Simulation summary

Q: What does SevenNet-0 (machine-learned potential) give for CuLaTe2 [R-3m]?
A: The E_form is -0.8 eV/atom.

Q: What does DFT-r2SCAN give for Ti₃NbB₄ [Pm, #6] ((010) biaxial strain, ε = -1.2%)?
A: The density of states within about 0.2 eV of the Fermi energy is 0.419 states/eV per atom.

Q: What does PBE0 give for ordered MgSn₀.₅Si₀.₅O₃ [R3, #146] ((0001) in-plane biaxial strain of +3%, no out-of-plane cell relaxation)?
A: The calculated electronic band gap is 5.2 eV.

Task: estimate the revTPSS result for As2PBr [P3m1].
Answer: density of states within about 0.4 eV of the Fermi energy 0.338 states/eV per atom

Task: estimate the DFT-r2SCAN result for Ca₂TiCrO₆ [P4/mmm, #123] (under 12 GPa).
Answer: density of states within about 0.2 eV of the Fermi energy 0.371 states/eV per atom, electron spin polarization in an energy window around E_F 100 % and maximum site-projected spin moment 1.801 μB

Task: estimate the r2SCAN+rVV10 result for CdPbO2 [P4mm].
Answer: average volume per atom 17 Å3/atom

Task: estimate the DFT-r2SCAN result for WMo₂GeSi₅ [Cm, #8] (uniaxial [010] strain of -1.2%).
Answer: density of states within about 0.2 eV of the Fermi energy 0.075 states/eV per atom, elastic strain energy 2.812 meV/atom and uniaxial tensile stress (negative in compression) -5.465 GPa

Q: What does PET-OMat-S (machine-learned potential) give for MgAs2TiS6 [R3]?
A: The lowest ω_opt(Γ) (< 0 if imaginary) is 68.80 cm-1.

Q: What does DFT-PBEsol give for alpha-magnesium metal?
A: The density of states within about 0.2 eV of the Fermi energy is 0.376 states/eV per atom, the average Fermi velocity is 9.939 10⁵ m/s, the isotropic shear modulus μ (Hill approximation) is 20.05 GPa, the isotropic Young's modulus in the Voigt–Reuss–Hill (VRH) scheme is 51.16 GPa, the C11 is 65.68 GPa and the C12 is 27.29 GPa.
Experimentally, it has a shear modulus of 17.3 GPa (A3, 298 K), a Young's modulus of 43.6 GPa, a C11 of 59 GPa (hcp, 298 K) and a C12 of 26.2 GPa (experimental value quoted from the AIP Handbook).

Task: estimate the DFT (LDA) result for ordered Ga₀.₅Al₀.₅Sb [Cm, #8] ((001) biaxial strain, ε = +0.8%) (remark: doubtful: the gap is so narrow that the bands may be inverted).
Answer: m_h* (harmonic average over directions) 0.108 m0

Task: estimate the DFT-PBE result for Ir₂CoNi₅Si₈ [Pm, #6].
Answer: lattice constant a 5.260 Å, cell parameter along the b axis 3.338 Å, cell length c 11.69 Å, mass density 7.779 g/cm3, average nearest-neighbor distance ⟨d_NN⟩ 2.308 Å and angle β between the conventional lattice vectors a and c 90.08 deg

Q: What does DFT-PBEsol give for Cs2ClBr [P4/mmm]?
A: The lowest ω_opt(Γ) (< 0 if imaginary) is 38.04 cm-1, the average ε_∞ is 3.082, the long-wavelength index of refraction (isotropic average) is 1.756 and the linear birefringence (e-ray index minus o-ray index) is 0.000.

Q: What does DFT-PBE give for Sr₂RuSnO₆ [I4/m, #87]?
A: The density of states within about 0.2 eV of the Fermi energy is 0.499 states/eV per atom, the electron spin polarization in an energy window around E_F is -99.96 % and the maximum site-projected spin moment is 1.059 μB.

Task: estimate the r2SCAN+rVV10 result for luzonite-type In3GaAs4 [P-43m] (remark: doubtful: it includes the strain energy of another functional's geometry).
Answer: E_form -0.4 eV/atom

Task: estimate the DFT-PBEsol result for WSn₂ [P6₂22, #180].
Answer: average volume per atom 19 Å3/atom

Q: What does DFT-r2SCAN give for FeNi₄S₈ [R3̄m, #166]?
A: The net magnetization is 0.4 μ_B/atom.

Q: What does DFT-HSE06 give for ordered W₀.₅Mo₀.₅Se₂ [P6̄m2, #187] ((0001) biaxial strain, ε = +4.5%)?
A: The calculated smallest valence-to-conduction band gap at the same k-point is 1.411 eV.
Experiment gives unstrained W0.5Mo0.5Se2 (alloy, P63/mmc) a smallest direct gap of 1.56 eV (optical absorption at room temperature).

Task: estimate the rev-vdW-DF2 result for ordered W₀.₇₅Mo₀.₂₅Se₂ [P6̄m2, #187].
Answer: calculated smallest valence-to-conduction band gap at the same k-point 1.244 eV

Task: estimate the DFT-r2SCAN result for NaBiTi2O6 [R3].
Answer: lattice constant a 5.462 Å, cell length c 13.64 Å, mass density 5.988 g/cm3, average nearest-neighbor distance ⟨d_NN⟩ 1.964 Å, distance from sodium to the closest atom in its first coordination shell 2.445 Å and first-shell Na bond distance (max.) 2.501 Å
Measurements on Na0.5Bi0.5TiO3 (alloy, rhombohedral perovskite, R3c) find a density of 6.01 g/cm³ (ceramic, X-ray density, powder XRD Rietveld).

Q: What does rigid-ion Morse (force field) give for Li2GeO3 [Cmc21] (-1.6% biaxial strain in the (001) plane)?
A: The average volume per atom is 11 Å3/atom.
As measured, unstrained Li2GeO3 (Cmc21) has a volume of 10.66 Å³/atom (diffraction).

Q: What does EAM (force field) give for Fe₉Pt₂Pd [P4/mmm, #123]?
A: The B_0 is 151 GPa.

Task: estimate the AM05 result for CuGaSn₂O₆ [R3, #146] (remark: doubtful).
Answer: density of states within about 0.2 eV of the Fermi energy 0.181 states/eV per atom

Task: estimate the DFT-PBE result for CoNiGeSi [Pmm2, #25] (remark: doubtful: it includes the strain energy of another functional's geometry).
Answer: E_form -0.2 eV/atom

Task: estimate the PBEsol+D3 result for 2H-tin(IV) sulfide [P3̄m1, #164].
Answer: average volume per atom 22 Å3/atom